Simulation summary

ZnO (P6_3mc, no. 186), +1% (11-20) biaxial strain, out-of-plane dimension fixed by r²SCAN+D4 => calculated Eg^dir 1.131 eV; vs lab value: unstrained ZnO (wurtzite, P63mc): band gap = 3.4 eV (300 K)
Ba2Lu2O5 (P4/mmm), +3% biaxial strain in the (001) plane by DSH+SOC => calculated Eg^dir 4.702 eV
ordered In0.75Al0.25N (P-43m, no. 215), +2% (001) biaxial strain, out-of-plane dimension fixed by PBE0 => calculated Eg^dir 1.964 eV
Ag2CdZrTe4 (I-42m, no. 121) by revTPSS => calculated Eg^dir 0.890 eV
ordered CuGaSe1.5S0.5 (C2, no. 5) by HISS => calculated Eg^dir 2.183 eV; vs lab value: CuGaSe1.5S0.5 (alloy, I-42d): band gap = 1.87 eV (experimental value quoted from Samanta)
wurtzite BeO (P6_3mc, no. 186) by DFT-HSE06 => calculated Eg^dir 9.575 eV; vs lab value: band gap = 10.6 eV (wurtzite)
CdGaAsS (R3m), -1% biaxial strain in the (0001) plane by evGW0@PBEsol => calculated Eg^dir 1.440 eV
MgCdGe2As4 (I-4), +2% uniaxial strain along [100] by DFT-HSE06 => calculated Eg^dir 0.951 eV, E(ε) − E(0) 1.896 meV/atom, σ (uniaxial, tension positive) 1.239 GPa
ordered Mg0.25Zn0.25Cd0.5Te (Cm, no. 8) by GW (G0W0@r²SCAN) => calculated Eg^dir 2.242 eV
TiSiC2 (P-4m2, no. 115), +1% strain applied along the [001] axis by evGW0@r²SCAN => calculated Eg^dir 0.934 eV
ordered W0.5Mo0.5O3 (R3m, no. 160) by ωB97X => calculated Eg^dir 8.848 eV
Ca4SeSF4 (C2/m) by DFT-PBEsol => calculated Eg^dir 3.122 eV
Sn3SeS5 (P3m1, no. 156), +1.5% (0001) biaxial strain by GW (G0W0@HSE06) => calculated Eg^dir 2.341 eV
ordered AlAs0.2Sb0.8 (I-4, no. 82), P = 1 GPa by DFT-HSE06 => calculated Eg^dir 2.235 eV
Ga2Se2Te (I41md) by DFT-HSE06 => calculated Eg^dir 2.669 eV
B1 NaCl by DFT-HSE06 => calculated Eg^dir 6.553 eV; vs lab value: band gap = 8.6 eV (NaCl structure)